orthorhombic HgSbS2Cl (No. 62) by GGA-PBE → hole mass (harmonic mean over directions) 1.353 m_e
(0 0 1)-oriented monoclinic TiGeSi surface (No. 15), film thickness 4.3 Å by r2SCAN+rVV10 (remark: doubtful: it includes the strain energy of another functional's geometry) → surface energy 1.84 J/m2
LuNi2B2C (I4/mmm), (100) surface, 3.4 Å film by GGA-PBEsol → surface energy 2.45 J/m2
orthorhombic Mg3ZnS4 (No. 65), Vac_Mg⁰ defect (site 2 of 2), 32-atom supercell, referenced to the pure elements by GGA-PBE (remark: doubtful: it includes the strain energy of another functional's geometry) → formation energy 5.18 eV
6H-SiC (P63mc) by vdW-DF2 → calculated widest gap near the Fermi level 2.507 eV, calculated gap between filled and empty levels 2.507 eV [expt.: band gap 3.0 eV (6H, indirect)]
monoclinic SnSi4C5 (No. 8), B_C defect (site 3 of 5), on 1 of 15 sublattice sites by LDA (remark: doubtful: it includes the strain energy of another functional's geometry) → substitution energy 1.27 eV
ZnS2 (Pa-3) by GGA-PBE → lattice constant a 5.997 Å, density 3.988 g/cm³, mean distance to the nearest neighbour 2.234 Å, shortest distance between two atoms 2.080 Å [expt.: a = 5.954 Å (pyrite, synthesized under high pressure)]
tetragonal Hf3ZrO8 (No. 121), Zr_Hf⁰ defect (site 1 of 2), 24-atom supercell, referenced to the pure elements by MACE-MPA-0 (machine-learned potential) → formation energy 0.60 eV
(1 0 0)-oriented tetragonal CoGa3 surface (No. 136), film thickness 9.4 Å by LDA → density of states within about 0.2 eV of the Fermi level 0.566 states/eV per atom
cubic Laves phase HfZn2, Vac_Zn⁰ defect, calculated in a cell of 24 atoms by GGA-PBEsol (remark: doubtful) → density of states within about 0.4 eV of the Fermi level 0.938 states/eV per atom
monoclinic Sn2Sb2Te5 (No. 8), Bi_Te defect (site 3 of 5), on 1 of 20 sublattice sites by r²SCAN → mean distance from the doped site to its 5 nearest neighbours 3.154 Å
FeB4 (Pnnm), (010) surface, 7.9 Å film by GGA-PBEsol (remark: doubtful) → surface energy 3.96 J/m2
BeZn2SSe2 (P3m1), (11-20) surface, 7.6 Å film by PBEsol+D3(BJ) → electron affinity 3.42 eV
rhombohedral antimony triiodide, Si_Sb defect, -0.5% (0001) epitaxial strain, dopant fraction 1/8 by PBE+D3(BJ) → net spin moment of the cell 1 μB, largest spin moment on one atom 0.232 μB
(1 0 0)-oriented monoclinic WMoSi4 surface (No. 12), film thickness 11.8 Å by SevenNet-0 (machine-learned potential) → surface energy 1.18 J/m2
(0 1 0)-oriented orthorhombic NbW2Mo3 surface (No. 35), film thickness 6.8 Å by GGA-PBE → surface energy 2.94 J/m2
WC-type tantalum carbide by r²SCAN → density of states within about 0.4 eV of the Fermi level 0.717 states/eV per atom
ScAlO3 (R3c), Co substituting for Al, 25% Co by LDA → calculated widest gap near the Fermi level 1.968 eV, calculated gap between filled and empty levels 1.152 eV
SnSiGe2 (R3m), (11-20) surface, 4.1 Å film, hydrogen-capped by GGA-PBE → electron affinity 3.08 eV
α-tin (No. 227) by GGA-PBE → volume 36.5 Å³/atom [expt.: volume 34.19 Å³/atom (diffraction)]
(1 1 1)-oriented AuCu3-type YIn3 surface, film thickness 7.9 Å by r²SCAN → calculated band gap 0.00 eV [expt.: bulk YIn3 (L1_2, Pm-3m): band gap 0 eV (a metal, no gap)]
(10-10)-oriented hexagonal NbSiC2 surface (No. 186), film thickness 11.0 Å by PET-MAD-S 1.6 (machine-learned potential) → surface energy 1.71 J/m2
YAlO3 (R-3c), (11-20) surface, 5.3 Å film by LDA → calculated smallest direct gap 3.838 eV
hexagonal WMo2TaN4 (No. 187), Sn_Mo defect, on 1 of 8 sublattice sites by AM05 (remark: doubtful: it includes the strain energy of another functional's geometry) → substitution energy 3.82 eV
rhombohedral Bi2Te3 (bismuth telluride) (No. 166), nanosheet, 3-layer stack by HSE03 → electron affinity 4.43 eV [expt.: Bi2Te3 (R-3m): electron affinity 5.2 eV]
(11-20)-oriented trigonal InGaNSb surface (No. 156), film thickness 7.8 Å by PBE+D4 → calculated smallest direct gap 0.359 eV
Y3InAlN5 (Imm2) by r²SCAN → density 6.026 g/cm³, mean distance to the nearest neighbour 2.287 Å, lattice constant a 3.317 Å, lattice constant b 4.780 Å, lattice constant c 16.63 Å, mean distance from Y to its 6 nearest neighbours 2.382 Å
orthorhombic BiSeCl (bismuth selenochloride) (No. 62), (0 0 1) surface, film thickness 15.0 Å by AM05 (remark: doubtful: it includes the strain energy of another functional's geometry) → surface energy 0.09 J/m2
monoclinic SnSi3O8 (No. 12) by vdW-DF-cx → calculated widest gap near the Fermi level 3.357 eV, calculated gap between filled and empty levels 3.357 eV
(11-20)-oriented rhombohedral Mn2SeTe surface (No. 160), film thickness 4.2 Å by GGA-PBEsol (remark: not the ground state; doubtful) → density of states within about 0.2 eV of the Fermi level 0.294 states/eV per atom, spin polarisation near the Fermi level -53.95 %
In6GaSb7 (R3m), neutral In-on-Sb antisite (site 5 of 7), 42-atom cell, from the pure elements by LDA (remark: doubtful: it includes the strain energy of another functional's geometry) → formation energy 1.26 eV
(0 1 0)-oriented monoclinic AlBNP surface (No. 8), film thickness 4.6 Å by GGA-PBEsol → surface energy 1.06 J/m2